First-principles data

Calculations on SrYCuSe3 (space group P21/m) with HSE06 yield a computed minimum vertical band gap of 1.613 eV.
Calculations on a (010)-oriented surface of ZnMoO4 (zinc molybdate) (space group P21/c) (10.2 Å thick film) with HSE12 yield a computed minimum vertical band gap of 5.863 eV. Experiment gives bulk ZnMoO4 (wolframite, P2/c) a band gap of 3.22 eV.
Calculations on a (001)-oriented surface of InAs (indium arsenide) (space group P42/mnm) (8.6 Å thick film) with HSE06 yield a computed minimum vertical band gap of 1.340 eV. When bulk InAs (sphalerite, F-43m) is measured, the band gap is 0.36 eV (at Γ).
Calculations on the (100) surface of Pb4CdS5 (space group Immm) (8.2 Å film) with HSE06 yield a computed minimum vertical band gap of 2.128 eV.
Calculations on Al4GaP2As3(11-20) surface (space group R3m) (7.9 Å thick film) with r2SCAN+SOC yield a computed minimum vertical band gap of 1.747 eV.
With HSE12+SOC, we obtain for Mg2Zn3S4Te (space group R3m) a computed minimum vertical band gap of 1.115 eV.
With BEEF-vdW, we obtain for a two-dimensional crystal of PtSSe (space group C2/m) (1L) a computed minimum vertical band gap of 1.578 eV.
Calculations on Bi2ZnF8(010) surface (space group C2/m) (3.7 Å thick film) with HSE06 yield a computed minimum vertical band gap of 5.514 eV.
Calculations on Al2Ga2InN5(110) surface (space group I4mm) (6.4 Å thick film) with HSE12 yield a computed minimum vertical band gap of 2.339 eV.
With HSE12, we obtain for CuAl2AsSe2 (space group I-4m2) a computed minimum vertical band gap of 2.184 eV.
Calculations on Hg4CdS5 (space group Cm) with r2SCAN (remark: doubtful: the gap is so narrow that the bands may be crossed or inverted) yield a computed minimum vertical band gap of 0.109 eV.
With HSE06+D3, we obtain for a two-dimensional crystal of ZnTeMoO6 (space group P21212) (N = 2 layers) a computed minimum vertical band gap of 4.442 eV.
With r2SCAN, we obtain for a two-dimensional crystal of SnGeS3 (space group P21/c) (1L) a computed minimum vertical band gap of 2.241 eV. When bulk SnGeS3 (P21/c) is measured, the band gap is 2.23 eV.
With PBEsol, we obtain for a thin film exposing the (001) face of NbRhO4 (approximately 13 Å thick, indexed in the ordered unit cell, with Se on the outermost O sites) a computed minimum vertical band gap of 0.378 eV.
Calculations on a two-dimensional crystal of Hf2S3Te (space group C2/m) (1L) with r2SCAN+D3(BJ) yield a computed minimum vertical band gap of 0.425 eV.
With HSE06@PBE, we obtain for a (11-20)-oriented surface of LiBC (lithium borocarbide) (space group P63/mmc) (6.9 Å thick film) a computed minimum vertical band gap of 1.729 eV.
With HSE06, we obtain for a thin film exposing the (010) face of AgAlTe2 (silver aluminum telluride) (slab thickness ca. 9 Å, Miller indices {110} referred to the underlying cubic lattice) a computed minimum vertical band gap of 1.324 eV.
With LAK, we obtain for cubic boron arsenide(110) surface (space group F-43m) (6.8 Å thick film) a computed minimum vertical band gap of 1.939 eV. Measurements on bulk BAs (F-43m) find a smallest direct gap of 4.12 eV (298 K, ellipsometry).
With HISS, we obtain for Ac2S2Te(11-20) surface (space group P-3m1) (9.7 Å thick film) a computed minimum vertical band gap of 3.090 eV.
With r2SCAN, we obtain for HgBa2AsSb(010) surface (space group P21/m) (14.1 Å thick film) a computed minimum vertical band gap of 1.078 eV.
Calculations on the (100) surface of Sn2Ge3SeTe4 (space group Imm2) (4.2 Å film) with HSE06 yield a computed minimum vertical band gap of 0.804 eV.
With HISS, we obtain for BaN3Cl (space group P21/m) a computed minimum vertical band gap of 6.120 eV.
With HSE06, we obtain for Cd4PbTe5(100) surface (space group Imm2) (4.6 Å thick film) a computed minimum vertical band gap of 2.750 eV.
Calculations on Sr2ZnPAs (space group Cmc21) with HSE06 yield a computed minimum vertical band gap of 1.226 eV.